rock-salt BrNa (Fm-3m), -0.75% biaxial strain in the (111) plane by HSE06 hybrid DFT → calculated minimum direct band gap 5.204 eV [lab value: unstrained BrNa (Fm-3m): band gap 7.1 eV]